| Compound | Symmetry | System | Theory | Remark | Volume [Å3/atom] | expt. |
|---|---|---|---|---|---|---|
| MnFe$_2$Pt$_2$Ni$_5$ | #99 | - | PBEsol | - | 12 | - |
| TiCo | #221 | biaxially strained by +2% in the (110) plane | PBEsol | - | 13 | - |
| rhombohedral Zn$_2$GeO$_4$ | - | uniaxial strain ε = -2% along [0001] | PBEsol | - | 13 | unstrained Zn2GeO4 (R-3): volume 13.41 Å³/atom (diffraction) |
| RuPdP | #216 | - | r²SCAN | - | 14 | - |
| PuSi$_3$ | #221 | - | LDA | not the ground state | 15 | - |
| Mg$_7$MnO$_8$ | #123 | - | r²SCAN | - | 9 | - |
| SiGe | P-4m2 | - | Tersoff (force field) | - | 21 | - |
| MgCd3S2Se2 | Fmm2 | - | HSE06 | - | 26 | - |
| ZnInSnN$_3$ | #9 | - | PET-OMAD-S (machine-learned potential) | - | 14 | - |
| ordered Cu$_2$Zn$_{0.5}$Cd$_{0.5}$SnS$_4$ | #5 | biaxially strained by +2% in the (001) plane | r²SCAN | - | 21 | - |
| Ba$_4$AsTe$_2$I | #139 | - | PET-MAD-S 1.6 (machine-learned potential) | - | 43 | - |
| ordered AgCdIn$_{0.5}$Ga$_{0.5}$ | #6 | - | PBEsol | - | 19 | - |
| Pd$_6$Se | #166 | uniaxial strain ε = +1% along [1$\bar{1}$00] | PBEsol | - | 15 | - |
| half-Heusler TiPtGe | - | biaxially strained by -1.2% in the (110) plane | PET-OMat-S (machine-learned potential) | - | 18 | - |
| FeCo3Pt | P21/m | - | EAM (force field) | - | 12 | - |
| SrBr$_2$ | #166 | - | r2SCAN+rVV10 | - | 36 | SrBr2 (P4/n): volume 32.22 Å³/atom (diffraction) |
| Ca$_2$PtRhSi$_2$ | #11 | biaxially strained by +1.5% in the (001) plane | r²SCAN | - | 20 | - |
| KMoOsO$_6$ | #163 | - | PBEsol | doubtful | 15 | - |
| Ti2WGa2 | P4/mbm | - | r²SCAN | - | 16 | - |
| NbIr$_3$Al$_2$ | #123 | - | PBEsol | - | 14 | - |
| rock-salt InAs | #225 | at p = 3 GPa | HSE06 | - | 22 | InAs (F-43m) at ambient pressure: volume 27.79 Å³/atom (diffraction) |
| MoCu$_3$ | #194 | - | EAM (force field) | - | 13 | - |
| AgCuF$_3$ | #221 | - | PBEsol | - | 12 | - |
| GeSe2 | I-42d | at 8 GPa | LDA | - | 21 | - |
| S | #154 | biaxially strained by +4.5% in the (11$\bar{2}$0) plane | HSE06+D3 | - | 29 | unstrained S (Fddd): volume 25.76 Å³/atom (298 K, diffraction) |
| NbSeTe | #1 | - | rev-vdW-DF2 | - | 24 | - |
| Ni$_3$Sb$_4$ | #12 | - | PET-OMat-S (machine-learned potential) | - | 19 | - |
| MgAl2SnO6 | P-3m1 | - | rev-vdW-DF2 | - | 11 | - |
| face-centered cubic Au | - | - | r²SCAN | - | 18 | volume 16.88 Å³/atom (293 K, diffraction) |
| K$_3$Ba$_6$SbAs$_2$O$_3$ | #12 | - | HSE06 | - | 29 | - |
| ordered Mg$_{0.5}$Cd$_{0.5}$MoO$_4$ | #3 | - | PET-OMat-S (machine-learned potential) | - | 12 | - |
| AuCu3-type LaSn$_3$ | - | - | r²SCAN | - | 28 | volume 27.34 Å³/atom (diffraction) |